First-principles data

Task: estimate the SCAN result for rock-salt lanthanum monosulfide.
Answer: near-Fermi-level density of states (DOS, window half-width ≈ 0.2 eV) 0.537 states/eV per atom and Fermi velocity averaged over the Fermi surface 7.473 10⁵ m/s

Task: estimate the RPBE result for cubic perovskite barium titanate.
Answer: calculated direct band gap 1.901 eV
In experiments on it, the band gap is 3.41 eV (thermal gap from high-temperature equilibrium conductivity (above 600 C), conductivity minimum vs PO2).

Q: What does PBE+D3(BJ) give for cubic gold (Au) (space group Fm-3m)?
A: The near-Fermi-level density of states (DOS, window half-width ≈ 0.2 eV) is 0.285 states/eV per atom, the Fermi velocity averaged over the Fermi surface is 13.45 10⁵ m/s, the G_VRH is 25.53 GPa, the Hill Young's modulus EH is 72.74 GPa, the C11 is 180.0 GPa and the C12 is 151.9 GPa.
Experimentally, it has a shear modulus of 27.5 GPa, a Young's modulus of 78 GPa (isotropic), a C11 of 196 GPa (single crystal) and a C12 of 157 GPa (fcc, single crystal, 298 K).

Q: What does r2SCAN+rVV10 give for In4Se3S (space group P3m1)?
A: The bulk modulus is 29 GPa.

Task: estimate the GGA-PBE result for a 2D form of GeBi2Te4 (uniaxially strained in-plane by +1.6%, normal to a shortest lattice vector, remaining dimensions unchanged).
Answer: total energy per atom referenced to zero strain 1.310 meV atom⁻¹, uniaxial membrane stress (negative in compression) 1.260 N/m and hole effective mass (harmonic mean over directions) 0.656 m_0

Task: estimate the PBE+D3 result for zinc-blende gallium phosphide (space group F-43m) (-1% strain applied along the [110] axis).
Answer: hole effective mass (harmonic mean over directions) 0.227 m_0, total energy per atom referenced to zero strain 0.898 meV atom⁻¹ and σ (uniaxial, tension positive) -1.367 GPa
As measured, unstrained GaP (F-43m) has a hole mass of 0.6 m_e (weighted average).

Q: What does HSE give for orthorhombic TiZrMgO5 (space group Amm2)?
A: The calculated energy gap is 4.74 eV.

Task: estimate the HSE result for a sheet of CdMnCl4 (+1% uniaxial strain in its plane, at right angles to a shortest lattice vector).
Answer: ionisation energy 7.80 eV

Q: What does SevenNet-0 (machine-learned potential) give for IrIn6Si2O8 (space group Fm-3m) (-3.6% biaxial strain in the (001) plane, other dimensions held)?
A: The total energy per atom referenced to zero strain is 24.33 meV atom⁻¹ and the mean in-plane stress (negative in compression) is -7.486 GPa.

Task: estimate the PBE+D3(BJ) result for MoCrSe6 (space group Pm).
Answer: average distance from the Se site to its first coordination shell 2.281 Å

Q: What does GGA-PBEsol give for cubic ZrSnCa2O6 (space group Fm-3m) (under 20 GPa)?
A: The a is 7.855 Å, the ρ is 5.291 g/cm³, the mean NN distance is 2.119 Å, the distance from zirconium to the closest atom in its first coordination shell is 1.977 Å, the d_max from Zr to its first coordination shell is 1.977 Å and the volume change is -9.274 %.

Q: What does GGA-PBEsol give for tetragonal lutetium tantalate (LuTaO4) (space group P-4m2) (remark: without LO-TO splitting)?
A: The highest Γ-point phonon frequency is 672 cm⁻¹.

Q: What does SCAN give for a sheet of HfSn2S5Se (-0.75% biaxial strain in its plane) (remark: doubtful)?
A: The E_vac − E_CBM is 5.59 eV.

Task: estimate the GGA-PBE result for GaAl2B2N5 (space group R3m) (-3.6% uniaxial strain along [0001]).
Answer: static dielectric constant ε0 11.4

Task: estimate the SevenNet-l3i5 (machine-learned potential) result for 4H-silicon carbide (space group P63mc).
Answer: atomic volume 10.5 Å3/atom
As measured, SiC (R3m) has a volume of 10.33 Å³/atom (diffraction).

Q: What does GGA-PBEsol give for tetragonal InBSb2 (space group P-4m2)?
A: The atomic volume is 25.4 Å3/atom.

Task: estimate the PET-MAD-S 1.6 (machine-learned potential) result for LiHF2 (space group P4/mmm).
Answer: ΔEf -0.57 eV atom⁻¹
Measurements on LiHF2 (R-3m) find a formation enthalpy of -945.3 kJ/mol, or -2.449 eV/atom (298 K).

Task: estimate the r²SCAN result for Ti2RhAl3 (space group Pmm2).
Answer: near-Fermi-level density of states (DOS, window half-width ≈ 0.4 eV) 0.699 states/eV per atom

Q: What does PET-MAD-S 1.6 (machine-learned potential) give for γ-Si3N4 (space group Fd-3m) (at 20 GPa)?
A: The atomic volume is 7.7 Å3/atom.
Measurements on Si3N4 (P63/m) at ambient pressure find a volume of 10.39 Å³/atom (200 K, diffraction).

Q: What does GGA-PBEsol give for a 2D form of TiSSe (in-plane uniaxial ε = +2.4%, ⊥ shortest lattice translation)?
A: The a is 3.384 Å, the lattice constant b is 6.058 Å, the mean NN distance is 2.439 Å, the thickness excluding van der Waals radii is 3.122 Å, the distance from titanium to the closest atom in its first coordination shell is 2.382 Å and the d_max from Ti to its first coordination shell is 2.560 Å.

Q: What does GGA-PBEsol give for InAl7N8 (space group P4/mmm) (+3% biaxial strain in the (001) plane, other dimensions held)?
A: The calculated direct band gap is 2.824 eV.

Q: What does GLLB-SC give for hexagonal germanium dioxide?
A: The effective mass of electrons is 0.46 m_0.

Q: What does GGA-PBEsol give for MgZnAl4O8 (space group F-43m) (+3.6% biaxial strain in the (001) plane)?
A: The total energy per atom referenced to zero strain is 18.66 meV atom⁻¹ and the mean in-plane stress (negative in compression) is 8.456 GPa.

Task: estimate the AM05 result for tetragonal NiCoSi4 (space group P4/mmm) (-0.75% strain applied along the [001] axis).
Answer: near-Fermi-level density of states (DOS, window half-width ≈ 0.2 eV) 0.177 states/eV per atom, total energy per atom referenced to zero strain 0.399 meV atom⁻¹ and σ (uniaxial, tension positive) -1.232 GPa